Simulation summary

* HgMg4ZnS4Se2 in Cm, I substituting for S (site 1 of 4), 1 in 8: LDA (remark: doubtful: it includes the strain energy of another functional's geometry) substitution energy E_sub 1.92 eV
* rhombohedral Sc2InAlO6 in R3, neutral oxygen interstitial (O_i), 40 atoms per supercell: LDA calculated largest energy gap near the Fermi level 3.681 eV, calculated HOMO-LUMO gap 3.681 eV
* orthorhombic ZrGe2(010) slab in Cmcm, 7.4 Å thick: PET-OMat-S (machine-learned potential) surface formation energy 1.15 J/m2
* SrMgScCd, film with its surfaces parallel to the (110) planes, ~8 Å thick: PBE density of states within about 0.2 eV of the Fermi energy 1.207 states/eV per atom
* cubic Si4GeC3 in P-43m, neutral carbon interstitial (C_i), 32 atoms per supercell: LDA (remark: doubtful) density of states within about 0.4 eV of the Fermi energy 0.194 states/eV per atom
* hexagonal MoN(11-20) slab in P63/mmc, 7.1 Å thick: vdW-DF-cx electron work function 4.16 eV; vs lab value: MoN (phase not stated): work function 5.33 eV (capacitor top electrode material)
* B2 MgTl in Pm-3m, Sn substituting for Tl, 6.25% Sn: PBEsol a-axis length 3.613 angstrom, doped-site bond distance d_avg, averaged over the 8 nearest neighbours 3.127 angstrom, volume change per atom -0.262 %
* orthorhombic Ta2NbSi6 in C222, neutral tantalum-on-silicon antisite (TaSi) (next to 3 Nb, 9 Si and 2 Ta), 36 atoms per supercell: RPBE density of states within about 0.4 eV of the Fermi energy 0.332 states/eV per atom
* Y2Ni8GaAl in Cmmm, neutral C interstitial, 36-atom cell: r2SCAN density of states within about 0.4 eV of the Fermi energy 0.603 states/eV per atom
* monoclinic WB in C2/c, neutral boron interstitial (B_i), 32-atom supercell, B-rich conditions: PBE (remark: doubtful: it includes the strain energy of another functional's geometry) E_form 5.09 eV
* zinc-blende SnC(110) slab, 3.6 Å slab, dangling bonds saturated with H: PBE+D3 ionization potential 4.99 eV
* Cd3Se2S in Imm2, (100) surface, 8.6 Å film: PBE surface formation energy 0.28 J/m2
* hexagonal TiAl in P-6m2: PBEsol density of states within about 0.4 eV of the Fermi energy 1.072 states/eV per atom
* Fe2NiO3, film with its surfaces parallel to the (001) planes, t ≈ 13 Å, outermost Fe atoms replaced with Co: PBEsol net magnetization 1.48 μB/atom
* Ge, substitutional boron (BGe), site fraction 1/32: PBEsol density of states within about 0.4 eV of the Fermi energy 0.142 states/eV per atom
* orthorhombic Li2InFeO4 in F222: PBE a-axis length 5.989 angstrom, unit cell dimension b 5.991 angstrom, unit cell dimension c 9.236 angstrom
* monoclinic Sn3S5Se in Cm, 2D slab, 1 layer thick: PBEsol+D3(BJ) orientationally averaged effective hole mass (harmonic average) 0.435 m0
* hexagonal YN in P63/mmc, nitrogen-site carbon (CN), site fraction 1/24: HSE03 calculated largest energy gap near the Fermi level 0.906 eV, calculated HOMO-LUMO gap 0.906 eV, total spin magnetic moment of the cell 1 μ_B, largest local spin magnetic moment μ_spin 0.318 μ_B; vs lab value: undoped YN (Fm-3m): band gap 1.5 eV
* Ir2Cl3Br3 in Pm, Se substituting for Cl (site 6 of 6), 1 in 12: r2SCAN+rVV10 total spin magnetic moment of the cell 1 μ_B, largest local spin magnetic moment μ_spin 0.330 μ_B
* triclinic CdIn2Se3S in P1: r2SCAN me* 0.16 m0
* rhombohedral Si2CGe in R3m: r2SCAN density of states at the Fermi level 0.196 states/eV per atom, ⟨vF⟩ 7.281 10⁵ m/s
* rock-salt AgCl in Fm-3m, (001) surface, 10.9 Å film: LDA calculated E_gap 0.83 eV; vs lab value: bulk AgCl (Fm-3m): band gap 3.25 eV
* tetragonal Sr2ZrTiO6(100) slab in I4/m, 11.2 Å thick: B3LYP calculated lowest direct bandgap 4.879 eV
* monoclinic Ga2Al2AsP3 in Pm: GFN1-xTB (tight binding) volume 22.0 Å³/atom
* trigonal Ti2HfCN2 in P3m1, titanium-site niobium (NbTi) (next to 6 N), 12.5% Nb doping, +1% biaxial strain in the (0001) plane: PBE density of states within about 0.4 eV of the Fermi energy 0.353 states/eV per atom
* tetragonal YAl3N4 in I4/mmm: revPBE calculated E_gap 2.16 eV
* LaBi, film with its surfaces parallel to the (001) planes, t ≈ 10 Å, outermost La atoms replaced with Ga: PBE density of states within about 0.2 eV of the Fermi energy 1.057 states/eV per atom
* D022 NbPd3(100) slab, 7.8 Å thick: PBE (remark: doubtful: it includes the strain energy of another functional's geometry) surface formation energy 2.02 J/m2
* trigonal Mg2SnS3(10-10) slab in P-3m1, 6.6 Å thick: WC (remark: doubtful: it includes the strain energy of another functional's geometry) surface formation energy 0.72 J/m2
* CsCl-type MnV: LDA density of states within about 0.4 eV of the Fermi energy 0.541 states/eV per atom
* tetragonal ScAlN2 in P4/mmm, neutral missing aluminum atom (VAl), supercell size: 64 atoms, reference: pure elements: r2SCAN+rVV10 E_form 6.02 eV
* Ga4AlN3P2 in Cm, Si substituting for N (next to 3 Al and 1 Ga), 1 in 9: r2SCAN substitution energy E_sub 3.24 eV